DFT results

Calculations on LaPtSi (P-6m2) with r2SCAN meta-GGA yield a maximum zone-center phonon frequency without the nonanalytic correction of 311 cm^-1.

With r2SCAN meta-GGA, we obtain for hexagonal NaBaNiH$_{3}$ (P6$_{3}$/mmc, no. 194) a maximum zone-center phonon frequency without the nonanalytic correction of 1669 cm^-1, a frequency of the most intense IR-active mode of 1531 cm^-1, a strongest IR peak intensity normalized to the sum of all IR intensities of 37 %, an I$_{IR}$ of the most intense line of 1246 km/mol per formula unit and a ΣI_IR/V (all modes) of 38.62 km/mol per Å³.

Calculations on epsilon-hafnium dihydride (I4/mmm, no. 139) with r2SCAN meta-GGA yield a maximum zone-center phonon frequency without the nonanalytic correction of 1414 cm^-1, a wavenumber of the softest optical phonon of 1022 cm^-1 and a frequency of H vibrating in phase with its periodic images of 1191 cm^-1.

With r²SCAN+U, we obtain for orthorhombic CoO$_{2}$H (cobalt oxyhydroxide) (Pnnm, no. 58) a maximum zone-center phonon frequency without the nonanalytic correction of 1582 cm^-1.

Calculations on orthorhombic CdVO$_{3}$Cl (Pnma, no. 62) with r2SCAN meta-GGA yield a maximum zone-center phonon frequency without the nonanalytic correction of 1044 cm^-1, a dominant Raman peak position (120–400 cm⁻¹ window) of 164 cm^-1, a Raman efficiency of the most intense line between 120 and 400 cm⁻¹ of 576.6 10⁻⁹ per cm and steradian, a combined scattering efficiency of all Raman peaks from 120 to 400 cm⁻¹ (longitudinal optical phonons omitted) of 1332.1 10⁻⁹ per cm and steradian and an integrated intensity of the strongest Raman peak between 120 and 400 cm⁻¹ relative to the whole spectrum of 22 %.

With r2SCAN meta-GGA, we obtain for orthorhombic Ba$_{2}$Au$_{5}$Al$_{5}$ (Amm2, no. 38) a maximum zone-center phonon frequency without the nonanalytic correction of 374 cm^-1, a wavenumber of the softest optical phonon of 29 cm^-1 and a frequency of Ba vibrating in phase with its periodic images of 85 cm^-1.

Calculations on Al2Br3Cl3 (P31m) with r²SCAN+rVV10 yield a maximum zone-center phonon frequency without the nonanalytic correction of 416 cm^-1, a dominant Raman peak position (120–400 cm⁻¹ window) of 243 cm^-1, a Raman efficiency of the most intense line between 120 and 400 cm⁻¹ of 196.2 10⁻⁹ per cm and steradian, a combined scattering efficiency of all Raman peaks from 120 to 400 cm⁻¹ (longitudinal optical phonons omitted) of 250.9 10⁻⁹ per cm and steradian and an integrated intensity of the strongest Raman peak between 120 and 400 cm⁻¹ relative to the whole spectrum of 71 %.

Calculations on tetragonal NaAu$_{4}$In$_{4}$ (I422, no. 97) with r2SCAN meta-GGA yield a maximum zone-center phonon frequency without the nonanalytic correction of 187 cm^-1 and a wavenumber of the softest optical phonon of -21 cm^-1.

Calculations on ThCoH5 (R32) with r2SCAN meta-GGA yield a maximum zone-center phonon frequency without the nonanalytic correction of 1830 cm^-1, a wavenumber of the softest optical phonon of 44 cm^-1 and a frequency of H vibrating in phase with its periodic images of 1222 cm^-1.

Calculations on trigonal Li$_{5}$NiCuSi$_{2}$ (P3m1, no. 156) with r2SCAN meta-GGA yield a maximum zone-center phonon frequency without the nonanalytic correction of 476 cm^-1, a wavenumber of the softest optical phonon of 88 cm^-1 and an RMS phonon frequency of 308 cm^-1.

Calculations on ScNb2B4C (R-3m) with r2SCAN meta-GGA yield a maximum zone-center phonon frequency without the nonanalytic correction of 823 cm^-1, a wavenumber of the softest optical phonon of 125 cm^-1 and an RMS phonon frequency of 494 cm^-1.

With r2SCAN meta-GGA, we obtain for rhombohedral LaAu$_{3}$In$_{4}$ (R$\bar{3}$m, no. 166) a maximum zone-center phonon frequency without the nonanalytic correction of 132 cm^-1, a wavenumber of the softest optical phonon of 22 cm^-1 and a frequency of La vibrating in phase with its periodic images of 86 cm^-1.

With DFT (PBEsol), we obtain for tetragonal lead tin fluoride (window: 120 400) a maximum zone-center phonon frequency without the nonanalytic correction of 425 cm^-1.

With r2SCAN meta-GGA, we obtain for rhombohedral NiSi$_{4}$ (R$\bar{3}$m, no. 166) a maximum zone-center phonon frequency without the nonanalytic correction of 512 cm^-1, a wavenumber of the softest optical phonon of 56 cm^-1 and an RMS phonon frequency of 321 cm^-1.

With r²SCAN+rVV10, we obtain for triclinic CaGa$_{2}$Br$_{5}$Cl (P1, no. 1) a maximum zone-center phonon frequency without the nonanalytic correction of 333 cm^-1, a dominant Raman peak position (120–400 cm⁻¹ window) of 176 cm^-1, a Raman efficiency of the most intense line between 120 and 400 cm⁻¹ of 226.7 10⁻⁹ per cm and steradian, a combined scattering efficiency of all Raman peaks from 120 to 400 cm⁻¹ (longitudinal optical phonons omitted) of 550.0 10⁻⁹ per cm and steradian and an integrated intensity of the strongest Raman peak between 120 and 400 cm⁻¹ relative to the whole spectrum of 23 %.

Calculations on monoclinic NaTl$_{3}$ (P2/m, no. 10) with r2SCAN meta-GGA yield a maximum zone-center phonon frequency without the nonanalytic correction of 128 cm^-1 and a wavenumber of the softest optical phonon of -7 cm^-1.

Calculations on orthorhombic PbLaO$_{2}$Br (Cmcm, no. 63) with r2SCAN meta-GGA yield a maximum zone-center phonon frequency without the nonanalytic correction of 527 cm^-1, a dominant Raman peak position (120–400 cm⁻¹ window) of 172 cm^-1, a Raman efficiency of the most intense line between 120 and 400 cm⁻¹ of 317.7 10⁻⁹ per cm and steradian, a combined scattering efficiency of all Raman peaks from 120 to 400 cm⁻¹ (longitudinal optical phonons omitted) of 562.7 10⁻⁹ per cm and steradian and an integrated intensity of the strongest Raman peak between 120 and 400 cm⁻¹ relative to the whole spectrum of 37 %.

Calculations on hexagonal lanthanum hydroxide with r2SCAN meta-GGA yield a maximum zone-center phonon frequency without the nonanalytic correction of 3795 cm^-1, a frequency of the most intense IR-active mode of 115 cm^-1, a strongest IR peak intensity normalized to the sum of all IR intensities of 44 %, an I$_{IR}$ of the most intense line of 1310 km/mol per formula unit and a ΣI_IR/V (all modes) of 41.46 km/mol per Å³. When it is measured, the highest zone-centre phonon is 3616 cm⁻¹ (hexagonal, powder, FT-IR).

Calculations on orthorhombic LaPdIn$_{4}$ (Cmcm, no. 63) with r2SCAN meta-GGA yield a maximum zone-center phonon frequency without the nonanalytic correction of 194 cm^-1, a wavenumber of the softest optical phonon of 44 cm^-1 and a frequency of La vibrating in phase with its periodic images of 94 cm^-1.

With r2SCAN meta-GGA, we obtain for TaBO4 (I41/amd) a maximum zone-center phonon frequency without the nonanalytic correction of 1004 cm^-1, a dominant Raman peak position (700–1400 cm⁻¹ window) of 982 cm^-1, a Raman efficiency of the most intense line between 700 and 1400 cm⁻¹ of 228.9 10⁻⁹ per cm and steradian, a combined scattering efficiency of all Raman peaks from 700 to 1400 cm⁻¹ (longitudinal optical phonons omitted) of 353.1 10⁻⁹ per cm and steradian and an integrated intensity of the strongest Raman peak between 700 and 1400 cm⁻¹ relative to the whole spectrum of 34 %.

With r2SCAN meta-GGA, we obtain for hexagonal V$_{2}$Be$_{3}$B (P6$_{3}$/mmc, no. 194) a maximum zone-center phonon frequency without the nonanalytic correction of 834 cm^-1, a wavenumber of the softest optical phonon of 239 cm^-1 and an RMS phonon frequency of 478 cm^-1.

Calculations on orthorhombic Sr$_{2}$PdO$_{3}$ (Immm, no. 71) with r2SCAN meta-GGA yield a maximum zone-center phonon frequency without the nonanalytic correction of 624 cm^-1.

Calculations on rhombohedral Tl$_{2}$(C$_{3}$H$_{6}$)(B$_{12}$H$_{12}$) (R3, no. 146) with r²SCAN+rVV10 yield a maximum zone-center phonon frequency without the nonanalytic correction of 3243 cm^-1, a dominant Raman peak position (700–1400 cm⁻¹ window) of 762 cm^-1, a Raman efficiency of the most intense line between 700 and 1400 cm⁻¹ of 278.2 10⁻⁹ per cm and steradian, a combined scattering efficiency of all Raman peaks from 700 to 1400 cm⁻¹ (longitudinal optical phonons omitted) of 472.0 10⁻⁹ per cm and steradian and an integrated intensity of the strongest Raman peak between 700 and 1400 cm⁻¹ relative to the whole spectrum of 22 %.

Calculations on trigonal Mg(IO$_{3}$)$_{2}$ (magnesium iodate) (P3, no. 143) with r²SCAN+rVV10 yield a maximum zone-center phonon frequency without the nonanalytic correction of 825 cm^-1, a dominant Raman peak position (700–1400 cm⁻¹ window) of 774 cm^-1, a Raman efficiency of the most intense line between 700 and 1400 cm⁻¹ of 688.1 10⁻⁹ per cm and steradian, a combined scattering efficiency of all Raman peaks from 700 to 1400 cm⁻¹ (longitudinal optical phonons omitted) of 1314.3 10⁻⁹ per cm and steradian and an integrated intensity of the strongest Raman peak between 700 and 1400 cm⁻¹ relative to the whole spectrum of 25 %.